First-principles data

Calculations on ZrGe3O8 in C222, #21 ((100)-plane biaxial strain: -1%) with PET-OMat-S (machine-learned potential) yield an E(ε) − E(0) of 1.698 meV/atom and a direction-averaged in-plane stress σ_ip (positive for tension) of -2.308 GPa.
Calculations on calcium carbide-III in C2/m, #12 with PET-MAD-S 1.6 (machine-learned potential) yield a volume per atom of 16.5 Å³ per atom. In experiments on CaC2 (P-1), the volume is 16.32 Å³/atom (diffraction).
Calculations on YPdGe in F-43m, #216 with GGA-PBE yield a density of states N(E) averaged over approximately E_F ± 0.2 eV of 1.138 states/eV per atom and a mean Fermi velocity ⟨v_F⟩ of 2.585 10⁵ m/s.
With r²SCAN, we obtain for ThPt5 in P6/mmm, #191 (remark: doubtful: it includes the strain energy of another functional's geometry) a formation enthalpy of -0.86 eV per atom.
With GGA-PBE, we obtain for an isolated sheet of HfSSe a lattice parameter a of 3.706 Å, a b of 6.407 Å, an avg. NN distance r_NN of 2.595 Å and a height difference Δz between the highest and lowest atoms of 3.235 Å.
Calculations on YSc2N3 in P-3m1, #164 (+1.6% [1-100] uniaxial strain) with PET-OMAD-S+D3(BJ) (machine-learned potential) yield a volume per atom of 12.0 Å³ per atom.
Calculations on an isolated sheet of ordered W0.5Mo0.5Se2 (biaxially strained in plane by +1.6%) with optB86b-vdW yield an electron band mass of 0.41 m₀.
Calculations on Cd2SeSO8 in Amm2, #38 ((001)-plane biaxial strain: -1.6%) with HSE06@PBE yield a calculated direct band gap of 4.226 eV.
With GGA-PBEsol, we obtain for rutile SnO2 in P42/mnm (+0.8% biaxial strain in the (001) plane) a lattice parameter a of 4.811 Å, a c-axis length of 3.199 Å, a volumetric mass density of 6.759 g cm⁻³, an avg. NN distance r_NN of 2.073 Å, a shortest Sn–neighbor distance in the first coordination shell of 2.073 Å and a longest Sn–X distance (X = first-shell neighbor) of 2.084 Å. Experimentally, unstrained SnO2 (cassiterite, P42/mnm) has a = 4.73, c = 3.18 Å and a density of 6.95 g/cm³ (single crystal).
With PET-OMat-S (machine-learned potential), we obtain for TiCoCuAg in P4mm, #99 a formation enthalpy of -0.05 eV per atom.
Calculations on WMo2VO8 in Pmm2, #25 with rev-vdW-DF2 (remark: doubtful) yield a density of states N(E) averaged over approximately E_F ± 0.4 eV of 0.171 states/eV per atom.
With PET-OMAD-S (machine-learned potential), we obtain for Ga3Li in Pm-3m, #221 (biaxially strained by -2.4% in the (111) plane, cell otherwise fixed) (remark: without LO-TO splitting) a maximum zone-center phonon frequency (no LO-TO splitting) of 333 cm⁻¹.
Calculations on In2Ga2SSe3 in P3m1, #156 with HSE06@PBE yield a calculated direct band gap of 1.026 eV.
With GGA-PBEsol, we obtain for BaMoO3 in C2/m, #12 (with the lattice vectors of BaBiO3) a density of states N(E) averaged over approximately E_F ± 0.4 eV of 0.482 states/eV per atom and a DOS spin polarization near E_F of -5.68 %.
Calculations on HgZn2SeTe2 in I-4m2, #119 with r²SCAN yield a calculated direct band gap of 0.569 eV.
With PBE+D3(BJ), we obtain for Pd3Bi2AlI2 in I-4m2, #119 (with the lattice vectors of Pd3In2AlI2) a density of states N(E) averaged over approximately E_F ± 0.2 eV of 0.369 states/eV per atom.
With PET-OMat-S (machine-learned potential), we obtain for HgZnSTe in R3m, #160 a volume per atom of 28.2 Å³ per atom.
Calculations on calcium zirconate in P4mm, #99 with MACE-MPA-0 (machine-learned potential) (remark: doubtful: it relaxed to a cell whose proportions differ from the given one's by over 8%) yield a volume per atom of 15.3 Å³ per atom. Experimentally, CaZrO3 (Pm-3m) has a volume of 12.99 Å³/atom (diffraction).
With GGA-PBEsol, we obtain for yttrium orthoaluminate in R32, #155 (-2% [0001] uniaxial strain) (remark: doubtful) a harmonic average of the effective mass of holes over crystal directions of 1.697 m₀.
Calculations on ordered IrSi0.25Ge0.75 in Pm, #6 with PET-OMat-S (machine-learned potential) yield a Voigt–Reuss–Hill shear modulus of 73.35 GPa, a Hill Young's modulus E_H of 194.0 GPa, a Poisson's ratio (Voigt–Reuss–Hill average) of 0.323, a speed of sound (longitudinal, polycrystalline) of 4.566 km s⁻¹, a transverse acoustic velocity v_T in polycrystalline form of 2.336 km s⁻¹ and a Debye temperature from elastic constants of 311.4 K.
With GGA-PBEsol, we obtain for KScSn2O6 in Amm2, #38 a calculated direct band gap of 2.075 eV.
Calculations on HfPtSi4 in Amm2 with GGA-PBEsol yield a volumetric mass density of 8.911 g cm⁻³, an avg. NN distance r_NN of 2.585 Å, a lattice parameter a of 4.315 Å, a b of 3.508 Å, a c-axis length of 11.96 Å and an average nearest-neighbor distance at the 10-coordinate Hf site of 2.776 Å.
Calculations on YInGa2O6 in P-3m1, #164 ((0001)-plane biaxial strain: -3%) with PET-OMAD-S (machine-learned potential) yield an E(ε) − E(0) of 18.24 meV/atom and a direction-averaged in-plane stress σ_ip (positive for tension) of -8.718 GPa.
With RPBE, we obtain for SrCo2CO in Fmmm, #69 a density of states N(E) averaged over approximately E_F ± 0.2 eV of 0.459 states/eV per atom, a DOS spin polarization near E_F of -1.58 % and a maximum local spin moment of 0.123 μ_B.